crystal; space group; system; measured; functional; result
antiperovskite GeOSr3; Pnma; temperature: 300; -; Boltzmann equation in PET-MAD, on a structure that the potential relaxed and DFT didn't; "average phonon thermal conductivity at 300 K from Boltzmann transport with an ML potential 2.34 W/m·K; lattice thermal conductivity (LTC) along the highest-LTC direction, MLFF-based BTE, 300 K 2.49 W/m·K; phonon thermal conductivity κph in the direction where it is lowest, from the Boltzmann equation with an ML potential at 300 K 2.20 W/m·K; κL,max/κL,min at 300 K (MLIP, BTE) 1.13; directionally averaged lattice thermal conductivity κL of the isotopically pure crystal at 300 K from the phonon BTE with an ML potential 2.36 W/m·K; phonon ⟨Γ/ω⟩ at 300 K (MLIP, BTE) 2.29 %"
olivine-type Mg2S4Si; Pnma; -; -; r²SCAN; volume per atom 19.9 Å³/atom
Al6Ge5; R-3c; (0001) surface; -; r²SCAN; specific surface energy 0.79 J/m²
BCu2InS4; I-42m; -; -; HSE; computed Eg 1.40 eV
tetradymite-type Sb2Te2S; R-3m; -; -; r²SCAN; "shear elastic modulus 14 GPa; Young modulus 35 GPa"
CrGeO5Tb; Pbam; -; -; r2SCAN+U; "mass density 6.82 g/cm³; energy relative to competing phases -21 meV per atom"
CrS5Sr3; P63/mcm; -; -; r²SCAN; "maximum local magnetic moment 2.70 Bohr magnetons; net magnetization 0.00 T; abs(P(EF)) 0.00 %; magnetic energy difference ΔE = E_other − EFM (lowest-energy other order) -46 meV per magnetic atom"
Mg2Si; Fm-3m; -; thermal conductivity 8.75 W/(m K) (300 K, total thermal conductivity); Boltzmann equation in the hybrid HSE06; "κC/(κP + κC) at 300 K (phonon BTE, HSE06) 1.00 %; max-to-min anisotropy ratio of the phonon thermal conductivity at 300 K from HSE06 BTE calculations 1.00; LTC in the most thermally resistive direction at 300 K from the phonon Boltzmann equation at the HSE06 level 11.65 W/m·K; average phonon linewidth-to-frequency ratio at 300 K from the Boltzmann transport equation with HSE06 1.50 %; κl,avg (HSE06, T = 300 K) 11.65 W/m·K"